Calculated properties

Crystal  Space group  Method  Remark  Formation energy [eV per atom]  experiment
monoclinic InGa₂Al₃As₂P₄  Cm  r2SCAN  -  -0.56  -
orthorhombic Hf₂Ti₂NbC₃N₂  Imm2  r2SCAN+rVV10  doubtful: it includes the strain energy of another functional's geometry  -1.39  -
cubic LiLu₂Pt  Fm3̄m  PBEsol  -  -0.69  -
trigonal AlIn₂Ga₃As₆  P31m  PBE+D3(BJ)  -  -0.26  -
monoclinic In₂Ga₂AsN₃  Pm  PBEsol  -  -0.04  -
Heusler MnCo₂Si  Fm3̄m  PET-OMat-S (machine-learned potential)  -  -0.45  formation enthalpy = -169.6 kJ/mol (powder, 298 K, high-temperature direct synthesis calorimetry)
orthorhombic Mg₃ZnS₄  Cmmm  PBEsol  -  -1.24  -
InAl3AsPSb2  Pmm2  LDA  -  -0.25  -